Calculated properties

[rev-vdW-DF2] BN (P-6m2) (remark: doubtful): lattice constant c = 6.522 Å; vs measured: a = 2.504, c = 6.661 Å (α, hexagonal)
[r²SCAN] IrRu₅ (P6̄m2, no. 187): density of states within about 0.2 eV of the Fermi level = 0.799 states/eV per atom, Drude plasma energy (mean over directions) = 8.263 eV, Drude plasma energy (in the basal plane) = 8.361 eV, Drude plasma energy (along c) = 8.063 eV, resistivity times mean free path, ρλ (mean over directions) = 5.054 10⁻¹⁶ Ω m², resistivity times mean free path, ρλ (in the basal plane) = 5.080 10⁻¹⁶ Ω m²
[LDA] MgZnSe₂ (P3m1, no. 156), +2% biaxial strain in the (0001) plane, other dimensions held: mean electron mass = 0.11 m_e
[PBEsol] hexagonal WC (P6̄m2, no. 187), +3% biaxial strain in the (0001) plane: resistivity times mean free path, ρλ (in the basal plane) = 20.00 10⁻¹⁶ Ω m², resistivity times mean free path, ρλ (along c) = 33.47 10⁻¹⁶ Ω m², energy relative to the unstrained cell = 49.14 meV/atom, mean in-plane stress, positive in tension = 23.83 GPa
[LDA] GaBP2 (R3m) (remark: doubtful: the gap is so narrow that the bands may be inverted): mean electron mass = 0.31 m_e
[PBEsol] Al₂AsSb (P4̄m2, no. 115), -2% biaxial strain in the (001) plane: lattice constant a = 4.099 Å, lattice constant c = 6.036 Å, density = 4.103 g/cm³, mean distance to the nearest neighbour = 2.514 Å, shortest distance from Al to its first shell of neighbours = 2.481 Å, longest distance from Al to its first shell of neighbours = 2.613 Å
[PBE+rVV10L] SnP₃ (R3̄m, no. 166): volume = 21.0 Å³/atom; vs measured: volume = 20.65 Å³/atom (diffraction)
[r²SCAN] MgAlSi (P4/nmm, no. 129), on the lattice of NaAlSi (remark: doubtful): Drude plasma energy (along c) = 5.377 eV
[LDA] InBr (Cmcm): calculated smallest direct gap = 0.919 eV; vs measured: smallest direct gap = 2.33 eV (2 K, polarised reflection)
[LDA] beta-Sn: density of states within about 0.2 eV of the Fermi level = 0.476 states/eV per atom, mean Fermi velocity = 12.73 10⁵ m/s
[PBEsol] HgZn₂S₃ (P3m1, no. 156): lowest optical phonon at the zone centre (negative if imaginary) = 31.49 cm⁻¹
[PBE] rock-salt TlCl (Fm-3m): Poisson's ratio (Hill average) = 0.331; vs measured: TlCl (CsCl type, Pm-3m): Poisson's ratio = 0.33 (300 K, Hill average from single-crystal constants, ultrasonic pulse)